Task: estimate the OFR2 result for Ti4NbMoNi2 (P4/mmm).
Answer: mean atomic volume 14.7 Å3/atom

Task: estimate the DFT (PBEsol) result for B1 rubidium fluoride.
Answer: mean atomic volume 22.0 Å3/atom
Experimentally, it has a volume of 22.43 Å³/atom (diffraction).

Q: What does DFT (r2SCAN) give for IrSiP (Pmn21) (+0.75% isotropic strain within the (010) plane)?
A: The mean atomic volume is 15.4 Å3/atom.

Q: What does MACE-MPA-0 (machine-learned potential) give for Fe4As3PSe4 (P1) (ordered P1 structure with 40% unlike-atom pairs)?
A: The mean atomic volume is 15.4 Å3/atom.

Task: estimate the DFT (PBEsol) result for HfSc2PdCu2Zn3 (Amm2) (+1.5% isotropic strain within the (001) plane).
Answer: mean atomic volume 16.2 Å3/atom

Task: estimate the r2SCAN+rVV10 result for Nb3SnS5Se3 (P3m1) (at 1 gigapascals).
Answer: mean atomic volume 21.0 Å3/atom

Q: What does DFT (PBEsol) give for 9R-barium ruthenium trioxide (R-3m)?
A: The mean atomic volume is 13.4 Å3/atom.
Experiment gives it a volume of 13.78 Å³/atom (diffraction).

Q: What does MACE-MPA-0 (machine-learned potential) give for FeNi (Pm-3m)?
A: The mean atomic volume is 11.7 Å3/atom.
Experimentally, FeNi (P4/mmm) has a volume of 11.49 Å³/atom (diffraction).

Q: What does r2SCAN+D3(BJ)-ATM give for C8H10P2 (P21/c) (at 1 gigapascals)?
A: The mean atomic volume is 10.0 Å3/atom.

Task: estimate the DFT (PBEsol) result for Ti2Ta2Nb2C3 (C2/m) (+1.5% [100] uniaxial strain).
Answer: mean atomic volume 13.4 Å3/atom

Task: estimate the PET-MAD-S 1.6 (machine-learned potential) result for Fr9Bi2Sb (Immm) (-2.25% biaxial strain in the (010) plane) (remark: doubtful: it relaxed to a cell whose proportions differ from the given one's by over 8%).
Answer: mean atomic volume 58.0 Å3/atom

Task: estimate the DFT (r2SCAN) result for Cu2HfTe3 (C2/m) (-1.2% uniaxial strain along [100]).
Answer: mean atomic volume 24.9 Å3/atom
Measurements on unstrained Cu2HfTe3 (C2/m) find a volume of 24.42 Å³/atom (diffraction).

Q: What does HSE06+D3 give for lutetium(III) chloride (P63/m) (remark: doubtful: it relaxed to a cell whose proportions differ from the given one's by over 8%)?
A: The mean atomic volume is 27.5 Å3/atom.

Q: What does DFT (PBEsol) give for TaVGe (Imma) (-2.4% [100] uniaxial strain)?
A: The mean atomic volume is 14.6 Å3/atom.

Task: estimate the r2SCAN+D3(BJ) result for ZrNb2WSe8 (Pmm2).
Answer: mean atomic volume 22.5 Å3/atom

Q: What does MACE-MPA-0 (machine-learned potential) give for C6H28N6S6Pb2 (P-1)?
A: The mean atomic volume is 12.3 Å3/atom.

Q: What does DFT (PBEsol) give for InAl4P4Sb (R3m) (+2% isotropic strain within the (0001) plane)?
A: The mean atomic volume is 23.7 Å3/atom.

Task: estimate the DFT (PBEsol) result for In2S2Te (Immm).
Answer: mean atomic volume 26.8 Å3/atom

Task: estimate the rVV10 result for C9H9ClO3 (P21).
Answer: mean atomic volume 9.9 Å3/atom
As measured, it has a volume of 10.29 Å³/atom (122 K, diffraction).

Task: estimate the PET-OMat-S (machine-learned potential) result for FeCo2Pt5 (Imma).
Answer: mean atomic volume 14.2 Å3/atom

Task: estimate the GFN1-xTB (tight binding) result for ZrS3 (Cmcm) (remark: doubtful: it relaxed to a cell whose proportions differ from the given one's by over 8%).
Answer: mean atomic volume 19.1 Å3/atom

Q: What does DFT (r2SCAN) give for In2AlGaP2As2 (Cmm2)?
A: The mean atomic volume is 24.2 Å3/atom.

Q: What does hybrid DFT (HSE06) give for Cu3AuSn6 (R-3m) (-1% [0001] uniaxial strain)?
A: The mean atomic volume is 21.7 Å3/atom.

Q: What does DFT (r2SCAN) give for CoVO4 (Cmmm) (+2% isotropic strain within the (100) plane)?
A: The mean atomic volume is 9.4 Å3/atom.